PBEsol gives LiH [P63/mmc] (remark: doubtful; without LO-TO splitting) a top zone-centre optical mode of 1000 cm^-1. Experimentally, LiH (Fm-3m) has a highest zone-centre phonon of 590.4 cm⁻¹ (zone-centre TO phonon).
HSE06 gives chalcopyrite CdSiAs2 [I-42d] (+2% uniaxial strain along [001]) an average volume per atom of 24.1 Å3/atom.